Calculated properties

Task: estimate the r2SCAN+rVV10 result for trigonal NbScS$_{2}$Se$_{2}$ [P3m1, #156] (remark: doubtful: it includes the strain energy of another functional's geometry).
Answer: formation energy from the elements -1.19 eV per atom

Task: estimate the PBE result for monoclinic Au-Cu compound Au$_{4}$Cu [C2/m, #12].
Answer: formation energy from the elements -0.02 eV per atom

Task: estimate the PBEsol result for tetragonal thorium ruthenium germanide ThRu$_{2}$Ge$_{2}$ [I4/mmm, #139].
Answer: lowest zone-center optical phonon frequency (negative if imaginary) 89.24 1/cm

Q: What does LDA give for the (100) surface of MgAlB4 [Immm] (6.1 Å film)?
A: The vacuum work function is 4.88 eV.

Q: What does rev-vdW-DF2 give for a sheet of 3R-NbS$_{2}$ (3L)?
A: The cleaving energy is 0.41 J/m^2.

Q: What does SevenNet-0 (machine-learned potential) give for a neutral missing indium atom (next to 1 N) in rhombohedral In$_{4}$NP$_{2}$As [R3m, #160] (32-atom cell, μ$_{i}$ = μ$_{i}$(pure element))?
A: The energy of formation is 2.33 eV.

Task: estimate the LDA result for a (001)-oriented Mo surface (4.7 Å slab).
Answer: vacuum work function 4.44 eV
In experiments on the (001) surface of Mo (Im-3m), the work function is 4.5 eV (single crystal, (001) face, thermionic emission).

Task: estimate the PBEsol result for a (11-20)-oriented rhombohedral cobalt copper silicide CoCuSi$_{4}$ surface [R-3m, #166] (3.8 Å slab).
Answer: calculated band gap 0.00 eV

Task: estimate the AM05 result for a neutral missing oxygen atom in rhombohedral manganese oxide MnO [R-3m, #166] (supercell size: 28 atoms).
Answer: total spin moment per cell 0.000 Bohr magnetons and highest spin magnetic moment among all atomic sites 3.945 Bohr magnetons

Q: What does PBE give for a (100)-oriented orthorhombic Pd$_{2}$GeSi surface [Pmn2$_{1}$, #31] (3.5 Å slab)?
A: The specific surface energy is 1.02 J/m^2.

Task: estimate the HSE06@PBE result for Lu2Si2O7 [C2/m].
Answer: calculated band gap 6.67 eV
When it is measured, the optical gap is 7.15 eV (10 K, exciton peak in synchrotron VUV luminescence excitation).

Q: What does PET-OMAD-S (machine-learned potential) give for a sheet of Si$_{5}$GeAs$_{3}$P$_{3}$?
A: The enthalpy of mixing from the two-dimensional end members Ge$_{2}$AsP and Si$_{2}$AsP of the same structure type is 9.582 meV per atom.